Simulation summary

Formula  Symmetry  Case  experiment  Functional  Remark  Result
Mg-Zr compound MgZr$_{8}$  P6/mmm, No. 191  -  -  HSE06 hybrid DFT  -  density of states within about 0.2 eV of the Fermi level 0.705 states/eV per atom
Ba$_{4}$Ga$_{3}$Ge (barium gallium germanide)  Pmm2, No. 25  -  -  MACE-MPA-0 (machine-learned potential)  -  volume 35.3 Å³/atom
Co-Ni-Au-In compound CoNi$_{3}$Au$_{3}$In$_{3}$  P3m1, No. 156  -  -  SevenNet-l3i5 (machine-learned potential)  -  formation energy -0.04 eV/atom
lithium triniobate  P2$_{1}$/c, No. 14  -  volume 11.40 Å³/atom (diffraction)  MACE-MPA-0 (machine-learned potential)  -  volume 12.2 Å³/atom
C$_{6}$H$_{5}$ClN$_{2}$  P$\bar{1}$, No. 2  -  -  PET-MAD-S 1.6+D3(BJ) (machine-learned potential)  -  bulk modulus 16 GPa
Sc-Pt-Au compound Sc$_{5}$PtAu$_{4}$  P4/mmm, No. 123  -  -  r2SCAN meta-GGA  -  density of states within about 0.2 eV of the Fermi level 0.634 states/eV per atom
yuanjiangite (AuSn)  -  +1% (0001) biaxial strain  unstrained AuSn (B8_1, P63/mmc): band gap 0 eV (a metal, no gap)  HSEsol  -  calculated band gap 0.00 eV
Ca$_{3}$SnO$_{5}$ (calcium tin oxide)  I4/mcm, No. 140  -  -  DFT (PBEsol)  -  volume 13.7 Å³/atom
MnPd2In  Fm-3m  +1% biaxial strain in the (001) plane  -  HSE06 hybrid DFT  -  calculated band gap 0.00 eV
Ti-Mo compound TiMo$_{3}$  R$\bar{3}$m, No. 166  +3% (11$\bar{2}$0) biaxial strain  -  DFT (PBEsol)  -  volume 15.7 Å³/atom
C$_{6}$H$_{16}$O$_{14}$  P$\bar{1}$, No. 2  under 2 GPa pressure  C6H16O14 (P-1) at ambient pressure: volume 7.50 Å³/atom (295 K, diffraction)  r²SCAN+D3(BJ)  -  volume 6.8 Å³/atom
PdPt$_{3}$Si$_{4}$ (palladium platinum silicide)  Cc, No. 9  -  -  DFT (PBEsol)  -  volume 14.8 Å³/atom
WMo$_{3}$VC$_{5}$ (tungsten molybdenum vanadium carbide)  Amm2, No. 38  uniaxial strain ∥ [001]: +1%  -  DFT (PBEsol)  -  volume 10.0 Å³/atom
In$_{2}$Al$_{3}$AsP$_{4}$  R3m, No. 160  -0.8% (0001) biaxial strain  -  HSE06 hybrid DFT  -  calculated band gap 1.36 eV
LiSr$_{2}$AgO$_{4}$ (lithium strontium silver oxide)  P4/mmm, No. 123  -  -  DFT-LDA  -  bulk modulus 107 GPa
Cr-Ir compound Cr$_{2}$Ir  Fd$\bar{3}$m, No. 227  -  -  MACE-MPA-0 (machine-learned potential)  -  volume 12.6 Å³/atom
Pt-Ag-Cu compound Pt$_{3}$AgCu$_{4}$  Pmm2, No. 25  -  -  HSE06 hybrid DFT  -  density of states within about 0.2 eV of the Fermi level 0.321 states/eV per atom
cubic potassium manganese chloride  -  (111) plane strained biaxially by -3%, remaining dimensions unchanged  -  PBEsol+DMFT  -  largest lasting moment of a d shell in the paramagnet 4.830 μB; largest instantaneous moment of a d shell 4.847 μB
Cs$_{2}$NiF$_{5}$ (cesium nickel fluoride)  P4/mmm, No. 123  -  -  HSE06 hybrid DFT  -  elastic Debye temperature 214.2 K
palladium diselenide  Fd$\bar{3}$m, No. 227  -  -  HSE12  -  calculated smallest direct gap 1.179 eV
Ba2PdS  Imma  -  -  HSE12s  doubtful: it includes the strain energy of another functional's geometry  energy relative to the R-3m order -3.307 meV/atom
Ni-Cd compound Ni$_{8}$Cd  I4/mmm, No. 139  -  -  HISS  doubtful: the cell isn't fully relaxed  volume 13.0 Å³/atom
scandium digermanide  Cmcm, No. 63  -  -  r2SCAN meta-GGA  -  volume 18.4 Å³/atom
β-silver aluminate  -  +1% (001) biaxial strain  AgAlO2 (Pna21): optical gap 2.8 eV (give or take 0.1, at an unstated temperature, by diffuse reflectance, on a powder)  HSE06 hybrid DFT  -  calculated band gap 2.39 eV
Rh-Ga compound RhGa$_{2}$  P4/mmm, No. 123  -  -  SCAN  -  density of states within about 0.2 eV of the Fermi level 0.421 states/eV per atom; mean Fermi velocity 7.124 10⁵ m/s
BiSb$_{3}$S$_{2}$Se$_{2}$Te$_{2}$  Pm, No. 6  -  -  PET-MAD-S 1.6+D3(BJ) (machine-learned potential)  -  volume 29.1 Å³/atom
NbTiMoS$_{6}$ (niobium titanium molybdenum sulfide)  P3m1, No. 156  -1% (0001) biaxial strain  -  r²SCAN+D3(BJ)  -  strain normal to the (0001) plane 0.373 %
Ca$_{3}$PdGa$_{3}$Ge$_{2}$ (calcium palladium gallium germanide)  P$\bar{6}$2m, No. 189  +2% (0001) biaxial strain  -  DFT (PBEsol)  -  volume 20.3 Å³/atom
Mn$_{2}$C (manganese carbide)  P6$_{3}$/mmc, No. 194  -  -  r2SCAN meta-GGA  -  elastic constant C33 795.1 GPa; elastic constant C44 221.4 GPa; Poisson's ratio (Hill average) 0.221; longitudinal speed of sound in a polycrystal 9.148 km/s; transverse speed of sound in a polycrystal 5.475 km/s; elastic Debye temperature 877.5 K
Mo-Rh-Co compound Mo$_{2}$RhCo  P4/mmm, No. 123  -  -  OFR2  -  density of states within about 0.2 eV of the Fermi level 0.652 states/eV per atom; mean Fermi velocity 5.223 10⁵ m/s
Hf-Pd compound Hf$_{5}$Pd$_{3}$  P4/mmm, No. 123  -  -  BEEF-vdW  -  calculated band gap 0.00 eV
LaScPtPdZn4  Amm2  -  -  PET-OMat-S (machine-learned potential)  without LO-TO splitting  highest zone-center phonon 194 cm-1